First-principles data

crystal; space group; case; functional; remark; result; measured
BaLaC12; P4/mmm; -; rev-vdW-DF2; -; E_form 1.5 eV/atom; -
μ-Nb7Co6; -; (0001) plane strained biaxially by +2%; DFT-PBEsol; -; out-of-plane strain normal to (0001) -1.560 %; -
ZrTi3O8; Cmmm; -; HSE03; -; calculated smallest valence-to-conduction band gap at the same k-point 3.474 eV; -
monoclinic In3P2As; Cm, #8; ε_biax = -3% in the (001) plane, all other strains zero; DFT-PBEsol; -; calculated smallest valence-to-conduction band gap at the same k-point 0.388 eV; -
rhombohedral ordered AlP0.5As0.5; R3m, #160; ε_biax = +3% in the (0001) plane, all other strains zero; DFT (LDA); -; calculated band gap 1.4 eV; -
omega-titanium; -; pressurized to 4 GPa; PET-OMAD-S (machine-learned potential); without LO-TO splitting; highest phonon wavenumber at q = 0 (without LO–TO splitting) 213 cm^-1; -
tetragonal AgBiGe2P4; I-4, #82; -; SevenNet-0 (machine-learned potential); -; average volume per atom 24 A^3/atom; -
8H-zinc sulfide; -; (0001) plane strained biaxially by +1%; SevenNet-l3i5 (machine-learned potential); -; average volume per atom 21 A^3/atom; unstrained ZnS (8-layer polytype, P63mc): volume 19.71 Å³/atom (diffraction)